Computed values

tin nitride (I-43d), P = 15 GPa by HSE06@PBE => calculated Eg (direct) 2.037 eV; vs expt.: Sn3N4 (Fd-3m) at ambient pressure: band gap 1.6 eV (powder, soft X-ray absorption and emission spectroscopy)
ZrSi3O8 (P3), [0001] axis strained uniaxially by -0.8% by PET-OMAD-S (machine-learned potential) => strain energy 0.484 meV/atom, uniaxial tensile stress (negative in compression) -1.023 GPa
Mg2CuGeO4 (Cm) by DFT-LDA => DOS within ~0.2 eV of EF 0.338 states/eV per atom
WTiV2Si4 (Pmm2), (100) biaxial strain, ε = -0.75% by GGA-PBEsol => calculated band gap 0.00 eV